Computed values

GGA-PBEsol run on AgCuAl2 (space group P3m1, #156) finished: V/N = 15 Å^3/atom
PET-MAD-S 1.6 (machine-learned potential) run on WTiC (space group Cmmm, #65) finished: V/N = 13 Å^3/atom
PET-OMat-S (machine-learned potential) run on ordered Ga0.5Al0.5N (space group P3m1, #156) finished: V/N = 11 Å^3/atom
MS2 run on α-calcium finished: V/N = 42 Å^3/atom [experimental value: volume 43.34 Å³/atom (diffraction)]